DFT results

crystal  space group  case  expt.  method  remark  result
Ge5Si3  P3m1  -0.8% uniaxial strain along [11-20]  -  GFN1-xTB (tight binding)  without LO-TO splitting  maximum zone-center phonon frequency (no LO-TO splitting) 435 1/cm
CuPt-ordered InAs0.5Sb0.5  -  biaxially strained by -0.5% in the (10-10) plane  -  CHGNet 0.3.0 (machine-learned potential)  -  cell volume per atom 32.7 Å³ per atom
SnCdO2  P4mm  -  -  LDA  -  cell volume per atom 16.1 Å³ per atom
HgBa2Ca2Cu3O8  P4/mmm  -0.5% biaxial strain in the (001) plane  -  PBE  -  out-of-plane strain normal to (001) 0.248 %
MgS  P6_3mc  -  MgS (Fm-3m): highest zone-centre phonon 240 cm⁻¹ (infrared spectroscopy)  PBE  without LO-TO splitting  maximum zone-center phonon frequency (no LO-TO splitting) 405 1/cm
LaY5O9  Cm  +1.6% biaxial strain in the (001) plane  -  HSE06@PBE  -  calculated smallest direct gap 5.729 eV
Ge5C  P-62m  -  -  PET-MAD-S 1.6 (machine-learned potential)  -  cell volume per atom 18.6 Å³ per atom
BiAlO3  R3m  -  -  PBE+D3(BJ)  -  cell volume per atom 11.2 Å³ per atom
TaTi2NiSi4  Pm  -  -  PBE  -  E_f -0.50 eV/atom
Sc3C2F  P-3m1  -  -  PBEsol  -  C33 182.2 GPa; C44 42.11 GPa; VRH Poisson's ratio 0.267; speed of sound (longitudinal, polycrystalline) 7.314 km/s; S-wave velocity of the polycrystalline material 4.125 km/s; Debye temperature (elastic) 582.6 K
CsLaTi2O6  P4/mmm  -  -  PW91  doubtful: it includes the strain energy of another functional's geometry  E_f -2.94 eV/atom
Cu3ZnSSe3  Pm  -  -  PET-OMat-S (machine-learned potential)  -  lowest ω_opt(Γ) (< 0 if imaginary) 49.87 1/cm
Ti3W3Al2C4  P-3m1  -  -  PET-MAD-S 1.6 (machine-learned potential)  -  lowest ω_opt(Γ) (< 0 if imaginary) 55.48 1/cm
BN  P-6m2  biaxially strained by -2.4% in the (0001) plane  -  rev-vdW-DF2  -  total energy per atom referenced to zero strain 37.26 meV per atom; mean in-plane stress σ_∥ (positive = tensile) -29.46 GPa
LiZn5O3F5  R3m  -  -  SevenNet-0 (machine-learned potential)  without LO-TO splitting  maximum zone-center phonon frequency (no LO-TO splitting) 606 1/cm
LaY  P-6m2  +3.6% biaxial strain in the (0001) plane, other dimensions held  -  LDA  -  electronic DOS in a window of about ±0.2 eV centered on the Fermi energy 1.892 states/eV per atom; ⟨v_F⟩ 2.714 10⁵ m/s; mean in-plane stress σ_∥ (positive = tensile) 2.676 GPa
ordered Ta0.5Nb0.5As0.5P0.5  Imm2  -  -  r2SCAN  -  cell volume per atom 16.7 Å³ per atom
Ga4N2PAs  I-42m  +3% equibiaxial strain in (110), other strain components zero  -  PET-MAD-S 1.6 (machine-learned potential)  -  total energy per atom referenced to zero strain 23.09 meV per atom; mean in-plane stress σ_∥ (positive = tensile) 7.149 GPa
CoNi3  Cmmm  +2% equibiaxial strain in (001), other strain components zero  unstrained CoNi3 (alloy, Fm-3m): saturation moment per atom 0.9625 μB (magnetic induction)  r2SCAN  -  net magnetization 1.02 μB/atom
BeVCrO4  P2_1/c  -  -  PBE+U  -  a-axis length 5.821 angstrom; unit-cell edge length b 4.634 angstrom; lattice constant c 10.07 angstrom; β (conventional cell) 90.00 deg
CoNiB  Fmmm  -3.6% biaxial strain in the (100) plane  -  PBEsol  -  electronic DOS in a window of about ±0.2 eV centered on the Fermi energy 0.836 states/eV per atom; spin polarization ratio near the Fermi energy -25.94 %; largest atomic spin magnetic moment 0.547 μB; total energy per atom referenced to zero strain 40.62 meV per atom; mean in-plane stress σ_∥ (positive = tensile) -22.08 GPa
rock salt TbAs  -  +1% strain along [110], no Poisson relaxation  -  r2SCAN  -  net magnetization 3.00 μB/atom
NiSi2  I4/mmm  -  NiSi2 (Fm-3m): volume 13.17 Å³/atom (diffraction)  PBE  -  cell volume per atom 12.9 Å³ per atom
Ba2TiSnO6  P4/mmm  -  -  SevenNet-l3i5+D3(BJ) (machine-learned potential)  -  E_f -2.75 eV/atom
cubic LaAlO3  Pm-3m  +1.6% equibiaxial strain in (001), other strain components zero  -  PBEsol+D3(BJ)  -  total energy per atom referenced to zero strain 8.253 meV per atom; mean in-plane stress σ_∥ (positive = tensile) 7.438 GPa
TaMoSe4  -  sheet  -  PBE+SOC  -  E_vac − E_F 5.38 eV
zinc blende CdSe  F-43m  -  CdSe (F-43m): Young's modulus 53 GPa (film, on GaSb (211)B substrate, nanoindentation); CdSe (P63mc): shear modulus 15.3 GPa, Poisson's ratio 0.37  PET-OMAD-S (machine-learned potential)  -  arithmetic mean of the Voigt and Reuss shear moduli 14.72 GPa; Young's modulus E in the Hill approximation 40.31 GPa; C11 62.38 GPa; C12 45.65 GPa; C44 21.49 GPa; VRH Poisson's ratio 0.369
ZnSnO3  R32  biaxially strained by -2.4% in the (0001) plane  unstrained ZnSnO3 (R-3): band gap 3.7 eV (powder, optical absorption)  PBE  -  calculated smallest direct gap 1.153 eV
CuPt-ordered InGaSb2  R3m  -  -  RPBE  -  E_f -0.15 eV/atom
Sr3CoRhO6  C2/c  -  -  r2SCAN  -  largest atomic spin magnetic moment 2.760 μB
orthorhombic Ba2SiO4  Pnma  -0.75% biaxial strain in the (010) plane  -  PBEsol  -  calculated smallest direct gap 4.947 eV
ordered Sn0.125Si0.375Ge0.5  Amm2  biaxially strained by +2.4% in the (010) plane  -  PBE  -  cell volume per atom 24.8 Å³ per atom